Computed values

LDA+SOC gives AuAg2CuIn12 (Pmm2, orthorhombic) an electronic density of states near the Fermi level (within about 0.4 eV) of 0.357 states/eV per atom.
In the lab, unstrained TiC (Fm-3m) shows a volume of 10.13 Å³/atom (diffraction). GFN1-xTB (tight binding) predicts that rock-salt TiC (biaxially strained by +1% in the (111) plane) has a cell volume per atom of 9.9 Å³ per atom.
GGA-PBEsol predicts that NbRuCo2 (Pmm2) (+1% uniaxial strain along [100], other dimensions held) has an electronic density of states near the Fermi level (within about 0.4 eV) of 1.087 states/eV per atom, an energy difference ΔE with respect to the unstrained lattice of 1.217 meV atom⁻¹ and a uniaxial tensile stress (negative in compression) of 3.679 GPa.
GGA-PBEsol predicts that Zn2SSe (P-4m2) has a cell volume per atom of 20.8 Å³ per atom.
GGA-PBEsol predicts that Ta2NbVO10 (Pmm2, orthorhombic) has a lattice constant a of 3.731 Å, a b lattice parameter of 7.307 Å, a lattice parameter c of 6.132 Å, a D_calc of 6.613 g/cc and a mean nearest-neighbour (NN) spacing of 1.874 Å.
r²SCAN gives an atomically thin sheet of MoSeTe (in-plane εxx = εyy = -1.2%) (remark: doubtful) a conduction band minimum below the vacuum level of 4.24 eV.
PET-OMAD-S (machine-learned potential) gives wurtzite AlAs (P63mc, hexagonal) a minimum optical phonon frequency ω_min at the Γ point (imaginary modes negative) of 63.18 cm⁻¹.
GGA-PBE gives fluorite-type BaBr2 (remark: without LO-TO splitting) a highest phonon wavenumber at q = 0 (without LO–TO splitting) of 98 cm⁻¹.
DFT-LDA predicts that YScAlN3 (P3m1, trigonal) (remark: doubtful: the gap is so narrow that the bands may be crossed or inverted) has a calculated bandgap of 0.14 eV.
MACE-MPA-0 (machine-learned potential) gives ordered Mg0.25Zn0.75O (P-4m2, tetragonal) a cell volume per atom of 12.4 Å³ per atom.
PBE+D3(BJ) predicts that ordered AlTe0.5Se0.5 (R3m, rhombohedral) has a bulk modulus of 28 GPa.
GGA-PBE gives LiFeF4 (Cmmm, orthorhombic) (remark: not the ground state) a ΘD (elastic) of 436.3 K.
PBEsol+U gives ordered Zr0.75Hf0.25O2 (P-43m, cubic) (remark: doubtful) a hole effective mass (harmonic mean over directions) of 2.542 m₀.
DFT-LDA predicts that an atomically thin sheet of MoSSe (remark: doubtful) has a conduction band minimum below the vacuum level of 4.21 eV.
GGA-PBEsol predicts that EuHfO2Cl2 (P4mm, tetragonal) has a lattice constant a of 3.712 Å, a lattice parameter c of 7.261 Å, a D_calc of 7.192 g/cc and a mean nearest-neighbour (NN) spacing of 2.410 Å.
GW (G0W0 from PBE) predicts that ordered Al0.75Ga0.25Sb (P-43m, cubic) (biaxially strained by +2% in the (001) plane) has a calculated direct gap Eg,dir of 1.079 eV.